Simulation summary

Nb2Ru (P-3m1); DFT-HSE06; calculated band gap 0.0 eV
SnSSe (F-43m); r2SCAN+D3(BJ); calculated band gap 1.0 eV [experimental value: SnSSe (alloy, P-3m1): band gap 1.59 eV (nanostructure, diffuse reflectance)]
orthorhombic Pt₃Sn₂ (#62); HISS; calculated band gap 0.0 eV
orthorhombic MnCo₂Sn₃ (#65); DFT-r2SCAN; calculated band gap 0.0 eV
dilead trioxide, (001)-cut slab, thickness ~9 Å, Sn replacing the outermost Pb atoms; DFT-HSE06; calculated band gap 1.6 eV
InGaSe2 (C2/m), sheet, 2 layers; HSE06+D3; calculated band gap 2.1 eV
monoclinic Bi₃Sb₃Te₈ (#12); DFT-HSE06; calculated band gap 0.0 eV
WCo3Al2 (P4/mmm); DFT-HSE06; calculated band gap 0.0 eV
monoclinic Cu₂CdGeSeTe₃ (#8); DFT-HSE06; calculated band gap 0.8 eV
Ti5ZnGa2 (I4/mmm), (100) surface, 6.0 Å film; HISS; calculated band gap 0.0 eV
orthorhombic ScSeCl (#59), 2D sheet, number of layers: 1; HSE06+D3; calculated band gap 2.4 eV
monoclinic Be₃SeS₂ (#12); sX-LDA; calculated band gap 3.9 eV
cubic Fr₃IrF₆ (#225); DFT-PBEsol; calculated band gap 1.9 eV
(100)-oriented monoclinic In₃GaAl₂N₆ surface (#5), t_film = 14.9 Å; DFT-PBEsol; calculated band gap 0.8 eV
orthorhombic Mg₃Ta₂TiOs₆ (#65); DFT-r2SCAN; calculated band gap 0.0 eV
(110)-oriented tetragonal TaCu₂Zn₃ surface (#123), t_film = 4.0 Å; DFT-PBEsol; calculated band gap 0.0 eV
tetragonal NbW₈ (#139); HSE12; calculated band gap 0.0 eV
K2SCl4Br2 (I4/m), (101) surface, 5.7 Å film; DFT-HSE06; calculated band gap 3.0 eV
(101̄0)-oriented hexagonal La₃IrPd₂Sn₃ surface (#189), t_film = 13.1 Å; DFT-HSE06; calculated band gap 0.0 eV
(101)-oriented tetragonal Cs₂PoCl₂Br₄ surface (#139), t_film = 12.5 Å; DFT-r2SCAN; calculated band gap 3.1 eV
Ti₄MnIr, (110)-cut slab, thickness ~8 Å, Cu replacing the outermost Ir atoms; DFT-HSE06; calculated band gap 0.0 eV
TiSi (Cmcm), (010) surface, 9.3 Å film; HSE12s; calculated band gap 0.0 eV [experimental value: bulk TiSi (Pnma): band gap 0 eV (metallic, no gap)]
orthorhombic W₅Sn (#65); DFT-PBEsol; calculated band gap 0.0 eV
(100)-oriented monoclinic Ti₂IrGe₂ surface (#12), t_film = 8.7 Å; HISS; calculated band gap 0.0 eV